Calculated properties

Task: estimate the a Pourbaix diagram (r2SCAN, with tabulated energies of ions and oxides) result for Lu2O12W3 [P-421m] (pH: 7).
Answer: ΔG_pbx (pH 7, 1.23 V) 0.06 eV atom⁻¹, atomic fraction lost to dissolution or gas evolution at pH 7 and 1.23 V (excluding O and H) 100 % and volume of oxygen-bearing solid decomposition products relative to the original volume at 1.23 V and pH 7 0.0

Q: What does a Pourbaix diagram (r2SCAN, with tabulated energies of ions and oxides) give for Au5K3Pd [P-3m1] (pH: 7)?
A: The ΔG_pbx (pH 7, 1.23 V) is 1.13 eV atom⁻¹, the atomic fraction lost to dissolution or gas evolution at pH 7 and 1.23 V (excluding O and H) is 33 % and the volume of oxygen-bearing solid decomposition products relative to the original volume at 1.23 V and pH 7 is 0.1.

Task: estimate the a Pourbaix diagram (r2SCAN, with tabulated energies of ions and oxides) result for Ba5Bi6O18 [C2/m] (pH: 7).
Answer: ΔG_pbx (pH 7, 1.23 V) 0.23 eV atom⁻¹, atomic fraction lost to dissolution or gas evolution at pH 7 and 1.23 V (excluding O and H) 46 % and volume of oxygen-bearing solid decomposition products relative to the original volume at 1.23 V and pH 7 0.5